Q: What does DFT (LDA) give for Fe at the Zn position in 2H-zinc(II) selenide (x_Fe = 5.56%)?
A: The calculated widest gap near the Fermi level is 0.846 eV and the calculated gap between filled and empty levels is 0.000 eV.
In experiments on undoped ZnSe (wurtzite, P63mc), the band gap is 2.8 eV (0 K, direct).

Q: What does DFT-HSE06 give for wolframite-type scandium orthoniobate (P2/c, no. 13)?
A: The calculated widest gap near the Fermi level is 5.204 eV and the calculated gap between filled and empty levels is 5.204 eV.
In the lab, ScNbO4 (P2/c) shows a band gap of 4.8 eV (monoclinic wolframite-type, powder, UV-vis diffuse reflectance).

Q: What does r²SCAN+SOC give for the neutral F self-interstitial in F6 Ra1 W1 (R3̄m, no. 166) (supercell of 24 atoms)?
A: The calculated widest gap near the Fermi level is 4.919 eV and the calculated gap between filled and empty levels is 0.000 eV.

Q: What does DFT-HSE06 give for Al4 As1 P1 Sb2 (R3m, no. 160)?
A: The calculated widest gap near the Fermi level is 1.258 eV and the calculated gap between filled and empty levels is 1.258 eV.